Calculations on Cd4Cl3FAt4 (space group I-42m) with rVV10 yield a ΔH_f of -0.86 eV atom⁻¹.
With MACE-MPA-0 (machine-learned potential), we obtain for CuGaAl (space group F-43m) a ΔH_f of -0.14 eV atom⁻¹.
With TM, we obtain for CaScSeS (space group R3m) a ΔH_f of -1.98 eV atom⁻¹.
With TPSS, we obtain for MgMoPt6 (space group P4/mmm) (remark: doubtful: it includes the strain energy of another functional's geometry) a ΔH_f of -0.44 eV atom⁻¹.
With RPA@r2SCAN, we obtain for TiCu2Pt (space group P4mm) a ΔH_f of -0.32 eV atom⁻¹.
With PET-MAD-S 1.6 (machine-learned potential), we obtain for Ba2AgSb (space group Fm-3m) a ΔH_f of -0.89 eV atom⁻¹.
In experiments on AgTlS (Pnma), the formation enthalpy is -72.91 kJ/mol (298 K, EMF). Calculations on AgTlS (space group P-6m2) with PBEsol yield a ΔH_f of -0.19 eV atom⁻¹.
Calculations on Ca8Pd3Au (space group P422) with HSE06 yield a ΔH_f of -0.56 eV atom⁻¹.